DFT results

Q: What does r²SCAN+rVV10 give for MgCd3Zn2Se6 (space group P1)?
A: The directionally averaged hole effective mass (harmonic mean) is 0.298 m₀ and the mixing enthalpy with respect to Cc Mg$_2$ZnSe$_3$ and Cc Cd$_2$ZnSe$_3$ is 0.847 meV atom⁻¹.

Task: estimate the optPBE-vdW result for SnS2 (space group Fd-3m).
Answer: average volume per atom 24 Å^3/atom

Q: What does PET-OMat-S (machine-learned potential) give for Ge$_2$Pb$_5$C (space group Pmm2)?
A: The lowest Γ-point phonon frequency excluding acoustic modes (imaginary reported as negative) is -25.60 cm⁻¹.

Task: estimate the DFT (LDA) result for PbTaO$_3$ (lead tantalum oxide) (space group Pm-3m).
Answer: lowest Γ-point phonon frequency excluding acoustic modes (imaginary reported as negative) 54.50 cm⁻¹

Q: What does TASK give for SrFe$_2$S$_4$ (strontium iron sulfide) (space group I4/m)?
A: The largest atomic spin magnetic moment is 3.625 μB.

Q: What does r²SCAN+rVV10 give for Zr$_2$CoSi$_2$ (zirconium cobalt silicide) (space group Immm)?
A: The calculated band gap is 0.0 eV.

Q: What does PET-MAD-S 1.6 (machine-learned potential) give for NaAgBr$_6$ (sodium silver bromide) (space group R-3)?
A: The E$_{form}$ is -0.5 eV atom⁻¹.

Task: estimate the MACE-MPA-0 (machine-learned potential) result for Sn6Si3Ge (space group R3m) (-1% uniaxial strain along [11-20]).
Answer: average volume per atom 29 Å^3/atom

Q: What does rVV10 give for ZrPt$_2$S$_2$Se$_4$ (space group P3m1) (sheared by +4.5% between the [11-20] and [1-100] axes) (remark: without LO-TO splitting)?
A: The highest phonon wavenumber at q = 0 (without LO–TO splitting) is 299 cm⁻¹.

Task: estimate the AM05 result for Ga$_4$N$_3$Sb (space group Pm).
Answer: N(E) within ~0.2 eV of E$_F$ 0.191 states/eV per atom

Q: What does DFT-r2SCAN give for indium(II) sulfide (InS) (space group Pnnm)?
A: The unit-cell edge length a is 4.707 angstrom, the lattice constant b is 10.66 angstrom, the c lattice constant is 3.964 angstrom, the mass density is 4.906 g/cm^3 and the average nearest-neighbor distance is 2.524 angstrom.
Experimentally, it has a = 4.443, b = 10.642, c = 3.94 Å (diffraction, on the paper's own axes) and a density of 5.2 g/cm³ (orthorhombic, 298 K).

Q: What does WC give for SnSSe (space group I4$_1$md) (+1% uniaxial strain parallel to [110])?
A: The calculated E$_g$^dir is 0.722 eV.

Q: What does MS2 give for NaCaAs (sodium calcium arsenide) (space group F-43m)?
A: The calculated E$_g$^dir is 2.136 eV.

Q: What does optB88-vdW give for BaHN (space group I4mm)?
A: The electron effective mass m* is 0.31 m₀.

Q: What does DFT-PBEsol give for vanadium monophosphide (VP) (space group P-6m2)?
A: The intrinsic resistivity at 300 K is 23 uOhm cm.

Q: What does DFT-r2SCAN give for ordered Hf$_{0.2}$Zr$_{0.8}$ (space group I4/m)?
A: The N(E) within ~0.2 eV of E$_F$ is 1.419 states/eV per atom, the isotropically averaged Drude plasma energy is 5.350 eV, the in-plane Drude plasma frequency is 5.363 eV, the Drude plasma frequency for light polarized along c is 5.325 eV, the (ρλ)_avg over directions is 7.828 10⁻¹⁶ Ω m² and the bulk resistivity × MFP, basal plane is 7.837 10⁻¹⁶ Ω m².

Q: What does DFT-PBEsol give for MgZnSSe (space group R3m) (under 1.5 GPa)?
A: The average volume per atom is 22 Å^3/atom.

Task: estimate the r²SCANh+SOC result for BaSrLuBiO$_6$ (space group F-43m) (remark: doubtful: the cell and its end members may not have kept one structure).
Answer: mixing enthalpy with respect to Fm-3m Ba$_2$LuBiO$_6$ and Fm-3m Sr$_2$LuBiO$_6$ 2.785 meV atom⁻¹

Q: What does DFT-PBEsol give for InGa$_5$P$_6$ (indium gallium phosphide) (space group P31m) (remark: doubtful)?
A: The ε(0) is 13.

Q: What does DFT-r2SCAN give for intermetallic CsKIn$_2$Pb$_2$ (space group P4mm) (sheared by +1.12% between the [100] and [001] axes)?
A: The average nearest-neighbor distance is 3.311 angstrom, the shortest In–X distance (X in the first shell) is 3.098 angstrom and the d$_{max}$ from In to its first coordination shell is 3.136 angstrom.

Task: estimate the PBEsol+DMFT result for Cs$_2$VI$_3$F (space group Immm) (+2% uniaxial strain parallel to [010]).
Answer: maximum PM-phase persistent d-shell moment 2.994 μB and largest instantaneous d-shell magnetic moment 3.040 μB

Q: What does AM05+SOC give for intermetallic Rb$_2$CaMgBi$_2$ (space group P-4m2)?
A: The E$_{form}$ is -0.5 eV atom⁻¹.

Q: What does r²SCAN+D3(BJ)-ATM give for Rb$_2$Li$_2$MgZnSe$_4$ (space group C222)?
A: The lowest Γ-point phonon frequency excluding acoustic modes (imaginary reported as negative) is 62.68 cm⁻¹, the mean clamped-ion dielectric constant is 4.232 and the directionally averaged long-wavelength refractive index is 2.057.

Task: estimate the mBEEF result for PdNiAgSn (space group I-4m2) (on the lattice of PdNiCuSn).
Answer: magnetic moment 0.0 Bohr magnetons per atom

Q: What does optB86b-vdW give for Na$_2$Ga$_2$SSe$_3$ (space group R3m) (remark: doubtful: it includes the strain energy of another functional's geometry)?
A: The E$_{form}$ is -0.2 eV atom⁻¹.

Task: estimate the TPSS result for RuNi$_3$Si$_8$ (ruthenium nickel silicide) (space group Pm-3m).
Answer: N(E) within ~0.4 eV of E$_F$ 0.238 states/eV per atom

Q: What does DFT-PBEsol give for rhombohedral aluminium carbide (biaxially strained by -2% in the (10-10) plane)?
A: The calculated band gap is 1.0 eV.
In the lab, unstrained Al4C3 (R-3m) shows a band gap of 2.0 eV (approximate value).

Q: What does PET-MAD-S 1.6 (machine-learned potential) give for W$_2$ZnO$_4$ (tungsten zinc oxide) (space group Fd-3m)?
A: The average volume per atom is 11 Å^3/atom.

Q: What does DFT (LDA) give for ordered W$_{0.5}$Mo$_{0.5}$O$_2$ (space group Cmmm) (-2.25% strain along [001], no Poisson relaxation)?
A: The N(E) within ~0.2 eV of E$_F$ is 0.259 states/eV per atom.

Q: What does DFT-r2SCAN give for In2TaNbO8 (space group P2) (+0.75% biaxial strain in the (010) plane)?
A: The calculated E$_g$^dir is 4.038 eV.

Task: estimate the DFT-PBEsol result for SrCaCl$_2$Br$_2$ (space group P-1).
Answer: ε(0) 7

Task: estimate the DFT-r2SCAN result for intermetallic WMoRu$_3$Rh$_3$ (space group Amm2).
Answer: average volume per atom 14 Å^3/atom